r2SCAN+rVV10 gives Cs2Ag2SnTe2S2 (space group C2/c) a mass density of 5.24 g/cm3, a formation energy ΔEcp relative to the most competing phases of 42 meV atom⁻¹ and a cohesive energy of the solid of 3.21 eV atom⁻¹. r²SCAN gives the (0001) face of La7AcZr6N14 (space group R-3) a γ_surf of 1.1 J m-2. r2SCAN+rVV10 predicts that Cs3Sc2Te4 (space group P-3m1) (remark: with most of the surface rearranged) has a ⟨γ⟩_Wulff of 0.27 J m-2, a Wulff area ratio A_{hkl}/A_total for the dominant form of 58 %, an equilibrium morphology flatness of 1.36, an elongation of the equilibrium morphology of 1, a sphericity (Wulff construction) of 0.88 and a nanoparticle formation energy (size 5 nm) of -1.208 eV atom⁻¹. r²SCAN gives La2O3 (space group P21/m) a V/N of 20 Å3/atom. In the lab, La2O3 (Ia-3) shows a volume of 18.62 Å³/atom (diffraction). r²SCAN predicts that Ba8Sr7Ca8GdTaMo7O48 (space group P1) has a V/N of 14 Å3/atom. r²SCAN gives KCa2Ni2Ru4P6 (space group I4/mmm) a rigidity modulus of 53 GPa and a modulus of elasticity in tension of 131 GPa. r2SCAN+rVV10 predicts that AlTi2Se4 (space group C2/m) (remark: the magnetic order is undecided) has a largest atomic magnetic moment of 0.75 Bohr magnetons, a Js of 0.00 T, an absolute value of the spin polarization at EF of 0.00 % and an energy gain of the FM state over the most stable alternative spin configuration of -1 meV per magnetic atom. r²SCAN predicts that RuAsSe (space group P21/c) has a magnetization M of 0.0 μ_B/atom. HSE gives BaThAs2 (space group R-3m) a formation enthalpy of -1.5 eV atom⁻¹. r²SCAN gives GaAlN2 (space group Pna21) a bulk modulus B of 204 GPa. r²SCAN predicts that a neutral vacancy on the O sublattice in Cu2W4O11Te2 (space group Ccce) has a net magnetic moment of the vacancy supercell relative to the pristine supercell of 0.00 Bohr magnetons. r²SCAN predicts that interstitial Ag in Lu7InCr12O48 (space group C2) (remark: may include the filling of a band) has a binding energy of an extra silver atom to the host lattice of 0.11 eV.